Simulation summary

In the lab, Al0.5In0.5N (alloy, wurtzite, P63mc) shows an optical gap of 2.56 eV (film, sputtered on sapphire, degenerate n-type 10^20-10^21 cm-3, Burstein-Moss shifted). AlInN2 (P3m1, trigonal) was studied in GGA-PBE, where its theoretical minimum vertical band gap equals 0.679 eV.

Experiment gives unstrained ZnGeN2 (orthorhombic, Pna21) a band gap of 3.3 eV. Within LDA, ZnGeN2 (R-3m) (-0.5% biaxial strain in the (0001) plane) is found to have a theoretical bandgap energy of 0.73 eV.

Within GGA-PBE, IrO2 (P42/mnm) is found to have a DOS near EF (about ±0.2 eV) of 0.501 states/eV per atom.

Measurements on unstrained AuIn2 (Fm-3m) find a volume of 22.91 Å³/atom (diffraction). Within r²SCAN, blue gold (AuIn2) ((001) biaxial strain, ε = +0.8%) is found to have a volume per atom of 23.8 A^3/atom.

Within GGA-PBEsol, AuCu3-type YIn3 (Pm-3m) (+1% biaxial strain in the (001) plane) is found to have a DOS near EF (about ±0.2 eV) of 0.445 states/eV per atom, a Fermi velocity averaged over the Fermi surface of 7.258 10⁵ m/s, an orientationally averaged unscreened plasma frequency of 6.343 eV, an in-plane Drude plasma frequency of 6.205 eV, a c-axis Drude plasma frequency of 6.611 eV and a ρ0λ averaged over transport directions of 11.24 10⁻¹⁶ Ω m².

Measurements on Al (Fm-3m) find a volume of 16.60 Å³/atom (diffraction). Within AM05, face-centered cubic Al is found to have a volume per atom of 16.1 A^3/atom.

As measured, unstrained AlN (hexagonal, P63mc) has a band gap of 6.0 eV. Within PBE+D3(BJ), wurtzite AlN ((0001) biaxial strain, ε = -1%) is found to have a theoretical minimum vertical band gap of 4.441 eV.

Within PET-OMAD-S (machine-learned potential), ilmenite-type ZnTiO3 (R-3) is found to have an elastic stiffness c44 of 35.27 GPa, a VRH Poisson's ratio of 0.366, a polycrystalline longitudinal sound velocity of 6.987 km s⁻¹, a vt (polycrystal) of 3.211 km s⁻¹ and a Debye characteristic temperature from elastic data of 496.2 K.

In experiments on unstrained Pt2Si (I4/mmm), the volume is 15.49 Å³/atom (diffraction). Within GGA-PBEsol, alpha-Pt2Si ((001) biaxial strain, ε = -1%) is found to have a volume per atom of 15.2 A^3/atom.

As measured, unstrained BP (F-43m) has a volume of 11.68 Å³/atom (diffraction). wurtzite BP (uniaxially strained by +2% along [0001]) was studied in RPBE, where its volume per atom equals 12.2 A^3/atom.

Within GGA-PBEsol, cubic perovskite H3KMg (-2.25% strain along the [111] axis, no transverse cell relaxation) is found to have a reciprocal of the direction-averaged inverse hole effective mass of 0.642 m_e and an applied uniaxial stress (σ > 0 for tension) of -2.174 GPa.

Within GGA-PBEsol, HgO2Sr (R-3m, rhombohedral) ((0001) biaxial strain, ε = -0.75%) is found to have a theoretical minimum vertical band gap of 2.846 eV.

Experimentally, Ag3In (alloy, P63/mmc) has a Young's modulus of 82.3 GPa (303 K, nanoindentation). α′-Ag3In (Pm-3m) was studied in WC, where its Fermi velocity averaged over the Fermi surface equals 12.22 10⁵ m/s, its Voigt–Reuss–Hill shear modulus equals 25.45 GPa, its modulus of elasticity (Hill average) equals 70.35 GPa, its elastic stiffness c11 equals 112.8 GPa, its elastic stiffness c12 equals 92.50 GPa and its elastic stiffness c44 equals 46.19 GPa.

Within LDA, cubic BN ((001) biaxial strain, ε = -2%) is found to have an effective mass of electrons of 0.38 m_e.

In experiments on LaSe (Fm-3m), the volume is 27.82 Å³/atom (diffraction). rock-salt LaSe was studied in GGA-PBE, where its volume per atom equals 28.7 A^3/atom.

MgSe4Zn3 (Cm, monoclinic) was studied in GGA-PBE, where its reciprocal of the direction-averaged inverse hole effective mass equals 0.316 m_e and its mixing energy relative to ZnSe and MgSe in the P63mc structure equals 10.80 meV atom⁻¹.

MgPbSe2 (P4/mmm, tetragonal) was studied in LDA, where its DOS near EF (about ±0.4 eV) equals 0.057 states/eV per atom and its mixing energy relative to PbSe and MgSe in the Fm-3m structure equals 123.4 meV atom⁻¹.

As measured, ClNa (Fm-3m) has a C44 of 12.6 GPa (single crystal, 298 K, adiabatic), a Poisson's ratio of 0.25 (cubic, polycrystal, 293 K), a longitudinal speed of sound of 4.6 km/s (halite), a transverse speed of sound of 2.607 km/s (295 K, Voigt-Reuss-Hill average of measured elastic constants) and a Debye temperature of 322 K (from elastic constants at 0 K). rock-salt ClNa (Fm-3m, cubic) was studied in GGA-PBE, where its elastic stiffness c44 equals 12.38 GPa, its VRH Poisson's ratio equals 0.249, its polycrystalline longitudinal sound velocity equals 4.515 km s⁻¹, its vt (polycrystal) equals 2.611 km s⁻¹ and its Debye characteristic temperature from elastic data equals 303.0 K.

Measurements on unstrained GeTe (R3m) find an optical gap of 0.8 eV (crystalline, approximate absorption edge, probably Burstein-shifted above the true gap). Within HSE06@PBE, α-GeTe (R3m, rhombohedral) ((0001) biaxial strain, ε = -1.6%) is found to have a theoretical bandgap energy of 0.62 eV.

Within LDA, B8Mg3Sc (P6/mmm, hexagonal) (remark: doubtful: it includes the strain energy of another functional's geometry) is found to have a formation energy per atom of -0.28 eV per atom.

antiperovskite Sc3AlC (Pm-3m) was studied in LAK (remark: doubtful), where its DOS near EF (about ±0.2 eV) equals 0.111 states/eV per atom.

Within r2SCAN+D3(BJ), Al2InSb3 (I-4m2, tetragonal) is found to have a reciprocal of the direction-averaged inverse hole effective mass of 0.160 m_e.

Within r²SCAN, N2RuV (P-6m2, hexagonal) (lattice parameters set to TaVN2 values) is found to have a DOS near EF (about ±0.2 eV) of 0.796 states/eV per atom, a Fermi velocity averaged over the Fermi surface of 2.943 10⁵ m/s, an orientationally averaged unscreened plasma frequency of 4.719 eV, an in-plane Drude plasma frequency of 4.528 eV, a c-axis Drude plasma frequency of 5.079 eV and a ρ0λ averaged over transport directions of 7.651 10⁻¹⁶ Ω m².

Within r²SCAN, cubic AsB (F-43m, cubic) (12 GPa) is found to have a reciprocal of the direction-averaged inverse hole effective mass of 0.220 m_e.